First-principles data

r2SCAN meta-GGA predicts that a Hf_{Lu} center in LuF3 in Pm-3m, cubic (1 out of 8) has a lattice constant a of 4.253 Å, a mean distance from the doped site to its 6 nearest neighbours of 2.080 Å and a change in volume per atom of -0.837 %.
r2SCAN meta-GGA predicts that In5AlAs3Sb3 in Pm, monoclinic has a lattice constant a of 7.677 Å, a lattice constant b of 4.423 Å and a lattice constant c of 10.86 Å.
r2SCAN meta-GGA gives Hg2PCl2 in C2/m, monoclinic a lattice constant a of 8.750 Å, a lattice constant b of 8.023 Å and a lattice constant c of 7.697 Å. When it is measured, b = 7.977 Å (single crystal, single-crystal diffraction, on the paper's own axes).
r2SCAN meta-GGA gives a sheet of BiIn2SbTe6 a lattice constant a of 4.326 Å, a lattice constant b of 7.452 Å and a height between the outermost atoms of 7.188 Å.
HSE06 hybrid DFT gives KAuTe2 in P4/mbm, tetragonal a lattice constant a of 8.319 Å and a lattice constant c of 3.991 Å.
r2SCAN+D3(BJ) predicts that a P_{Se} center (site 5 of 5) in ordered Ga0.625Al0.375Te0.375Se0.625 in P3m1, trigonal (1 out of 15) has a lattice constant a of 3.882 Å, a lattice constant c of 32.58 Å, a mean distance from the doped site to its 3 nearest neighbours of 2.349 Å and a change in volume per atom of -1.276 %.
DFT (PBEsol) gives a Ni_{Pt} center (6-fold site) in Pt3Se4 in I41/amd, tetragonal (1 out of 12) a lattice constant a of 7.359 Å, a lattice constant c of 10.44 Å, a mean distance from the doped site to its 6 nearest neighbours of 2.416 Å and a change in volume per atom of -1.397 %.
r2SCAN meta-GGA predicts that Ga4Al2P3As3 in Pm, monoclinic has a lattice constant a of 6.813 Å, a lattice constant b of 3.935 Å and a lattice constant c of 9.642 Å.